Computed values

compound & symmetry & method & volume [Å^3/atom] & experimental value \\
\hline
CaAgO$_2$ & C2/m & r2SCAN & 13 & - \\
La$_5$Ga$_2$ & C2/c & r2SCAN & 33 & - \\
Rb3PmTb2Se6 & C2/m & r2SCAN+rVV10 & 31 & - \\
LaEuPd$_2$ & Amm2 & r2SCAN & 25 & - \\
Nb$_4$CoSi & P4/mcc & r2SCAN & 16 & - \\
YCuSi & P63/mmc & r2SCAN & 19 & volume 18.49 Å³/atom (diffraction) \\
C$_9$H$_6$N$_2$OS$_2$ & P$\bar{1}$ & r2SCAN+rVV10 & 11 & volume 11.80 Å³/atom (293 K, diffraction) \\
BiSb2As & R3m & r2SCAN+rVV10 & 31 & - \\
SrPdPt$_2$Ga$_4$ & R$\bar{3}$m & r2SCAN & 19 & - \\
BaIr2As2 & I4/mmm & r2SCAN & 22 & - \\
ZrRh$_2$Pt$_8$ & C2/m & r2SCAN & 15 & - \\
Na$_5$CeO$_5$ & C2/m & r2SCAN & 14 & - \\
La$_5$Ni$_6$ & Cmmm & r2SCAN & 22 & - \\
PuOsH5 & Cmcm & r2SCAN & 9 & - \\
AuBrF & Imma & r2SCAN+rVV10 & 24 & - \\
Li2CaZrS4 & P2/m & r2SCAN & 19 & - \\
Fe$_2$GeP & P2$_1$/c & r2SCAN & 12 & - \\
Rb$_2$PoSe$_4$ & C2/m & r2SCAN+rVV10 & 32 & - \\
SrAg$_4$In$_6$ & P$\bar{6}$m2 & r2SCAN & 23 & - \\
W$_2$O$_2$(PO$_4$)(P$_2$O$_7$) & P$\bar{1}$ & r2SCAN+U & 14 & - \\
Ca$_3$Mg$_7$Cu$_4$ & C2/m & r2SCAN & 22 & - \\
Cs$_3$CaIn$_3$I$_8$ & R$\bar{3}$m & r2SCAN+rVV10 & 50 & - \\
Cs$_3$(SeO$_4$)$_2$ & C2 & r2SCAN & 21 & - \\
Sr$_2$PbSe$_3$ & Immm & r2SCAN+rVV10 & 30 & - \\
Ni$_2$Fe$_3$Sn(PO$_4$)$_6$ & R3 & r2SCAN+U & 12 & - \\
RbAgThCl$_6$ & P$\bar{3}$1c & r2SCAN+rVV10 & 33 & - \\
AgAuZn$_5$ & P4/mmm & r2SCAN & 16 & - \\
Ba$_2$InGa$_4$Ge$_3$ & P$\bar{4}$m2 & r2SCAN & 24 & - \\
Ti3Nb13 & Amm2 & r2SCAN & 18 & - \\
C11H12O5N2 & P1 & r2SCAN+rVV10 & 9 & volume 9.59 Å³/atom (150 K, diffraction) \\
Li2Mg2TeO6 & C2/m & r2SCAN & 10 & - \\
CoNbSe4 & Pmn21 & r2SCAN+rVV10 & 21 & - \\